LaFe₂CoC (space group P4/mmm, tetragonal) by r2SCAN+rVV10 => volume 14 Å³ per atom
V₅Pd (space group C2/m, monoclinic), -2.25% biaxial strain in the (001) plane by DFT (r2SCAN) => volume 13 Å³ per atom
Mn₅FePt₂Ni₈ (space group P1̄, triclinic), -1% biaxial strain in the (001) plane by DFT (r2SCAN) (remark: doubtful: this method may have relaxed the cell to another structure than the given one) => volume 12 Å³ per atom
C₃H₁₂GaN (space group R3m, rhombohedral) by r2SCAN+D3(BJ) => volume 9 Å³ per atom; vs experimental value: volume 9.78 Å³/atom (150 K, diffraction)
SrBi2S6 (space group P-31m) by DFT (r2SCAN) => volume 28 Å³ per atom
Co3Cu5 (space group P4mm) by DFT-PBEsol => volume 11 Å³ per atom
zeta′-Au₅Sn, -3% biaxial strain in the (0001) plane by PET-OMat-S (machine-learned potential) => volume 19 Å³ per atom; vs experimental value: unstrained Au5Sn (R32): volume 17.88 Å³/atom (diffraction)
K₂LiBi (space group Cmcm, orthorhombic) by optPBE-vdW => volume 38 Å³ per atom
rutile TiO2 (space group P42/mnm) by vdW-DF-C09 => volume 10 Å³ per atom; vs experimental value: volume 10.41 Å³/atom (diffraction)
ordered BBr₁.₅I₁.₅ (space group Pm, monoclinic) by vdW-DF3-opt1 => volume 33 Å³ per atom
Cr₂TiW₂N₅ (space group P3m1, trigonal) by PET-OMat-S (machine-learned potential) => volume 10 Å³ per atom
Fe₆AlSi (space group R3̄m, rhombohedral) by DFT-PBEsol => volume 11 Å³ per atom
NiTlSe (space group C2/m, monoclinic) by HISS => volume 23 Å³ per atom
NaSr₂Fe₂N₃ (space group C2/c, monoclinic), -4.5% uniaxial strain along [100] by DFT (r2SCAN) => volume 16 Å³ per atom
MgZn3Se4 (space group Pm) by PET-OMAD-S (machine-learned potential) => volume 23 Å³ per atom
CuZrP₂ (space group P4/nmm, tetragonal), at 6 GPa by DFT (LDA) => volume 14 Å³ per atom
C₁₄H₁₆N₂O₆ (space group P1̄, triclinic), at 4 GPa by HSE06+D3(BJ) => volume 7 Å³ per atom; vs experimental value: C14H16N2O6 (P-1) at ambient pressure: volume 9.51 Å³/atom (298 K, diffraction)
Ca₂PdIrIn (space group Pmmn, orthorhombic), Pmmn order with 100% unlike pairs by DFT-PBEsol => volume 22 Å³ per atom
Ba₈LaYSe₁₀ (space group P4, tetragonal) by DFT-PBEsol => volume 33 Å³ per atom
Pt2AgCu4 (space group R3m) by DFT-PBEsol => volume 13 Å³ per atom
TiSn₂ (space group Fddd, orthorhombic) by DFT (r2SCAN) => volume 22 Å³ per atom
Ba₂Ag₂Te₂Se (space group C2/m, monoclinic) by OFR2 => volume 33 Å³ per atom
Hf₄MnGa (space group P4/mcc, tetragonal) by DFT-PBEsol => volume 19 Å³ per atom
LiZrRhGe (space group F4̄3m, cubic) by DFT (LDA) => volume 15 Å³ per atom
Sr₂FeCrSe₆ (space group Fm3̄m, cubic) by MACE-MPA-0 (machine-learned potential) => volume 24 Å³ per atom
C₂₀H₁₇N₃O₃ (space group P1, triclinic), at 0.5 GPa by MACE-MPA-0+D3(BJ) (machine-learned potential) => volume 10 Å³ per atom; vs experimental value: C20H17N3O3 (P1) at ambient pressure: volume 10.45 Å³/atom (293 K, diffraction)
BAl6P2As5 (space group Imm2) by PET-OMAD-S (machine-learned potential) => volume 21 Å³ per atom
InSbSe2 (space group R-3m) by vdW-DF3-opt1 => volume 27 Å³ per atom
Ta₅CrMn₆ (space group Immm, orthorhombic) by DFT (r2SCAN) => volume 14 Å³ per atom
C₈H₆N₂O₂S₄ (space group P1̄, triclinic) by PET-OMAD-S+D3(BJ) (machine-learned potential) => volume 11 Å³ per atom; vs experimental value: volume 12.81 Å³/atom (298 K, diffraction)
ordered HgTe₀.₅S₀.₅ (space group P1, triclinic), +3.6% uniaxial strain along [100] by DFT-PBEsol => volume 27 Å³ per atom
MgZnV2O6 (space group Amm2), spins parallel by GAM => volume 14 Å³ per atom